- BiS2 [C2/m], Pb substituting for Bi (site 1 of 2), 1 in 12: HSE06+D3(BJ) theoretical largest energy gap near the Fermi level 1.541 eV, theoretical energy gap between occupied and unoccupied states 0.000 eV; vs observed: undoped BiS2 (C2/m): optical gap 1.1 eV (at an unstated temperature, by UV-Vis-NIR spectroscopy)
- barium indium chromium fluoride BaInCrF6 [P3m1], neutral native In interstitial, 54 atoms per supercell: hybrid DFT (HSE06) theoretical largest energy gap near the Fermi level 2.646 eV, theoretical energy gap between occupied and unoccupied states 2.646 eV, total spin moment per cell 19 μB, maximum local spin moment 3.601 μB
- thortveitite-type indium digermanate [C2/m]: evGW0@r²SCAN theoretical largest energy gap near the Fermi level 4.029 eV, theoretical energy gap between occupied and unoccupied states 4.029 eV; vs observed: band gap 4.43 eV
- Cu2ZnSiS4 [Pmn21], Ga substituting for Cu, 12.5% Ga: DFT (PBEsol) theoretical largest energy gap near the Fermi level 1.156 eV, theoretical energy gap between occupied and unoccupied states 1.156 eV; vs observed: undoped Cu2ZnSiS4 (orthorhombic, wurtzite-derived, Pmn21): band gap 3.25 eV
- In4Al3P6As [P1]: DFT (LDA) theoretical largest energy gap near the Fermi level 1.156 eV, theoretical energy gap between occupied and unoccupied states 1.156 eV
- InPS2Se2 [P1]: BEEF-vdW theoretical largest energy gap near the Fermi level 1.984 eV, theoretical energy gap between occupied and unoccupied states 1.984 eV
- potassium gold sulfide KAuS3 [C2/c], neutral missing S atom (4-fold site), 30 atoms per supercell: HISS+SOC theoretical largest energy gap near the Fermi level 2.731 eV, theoretical energy gap between occupied and unoccupied states 2.731 eV
- Hg3PI3 [Pm], Cd on the Hg site (2-fold site), substituted fraction x = 1/12: B3PW91 theoretical largest energy gap near the Fermi level 1.989 eV, theoretical energy gap between occupied and unoccupied states 1.989 eV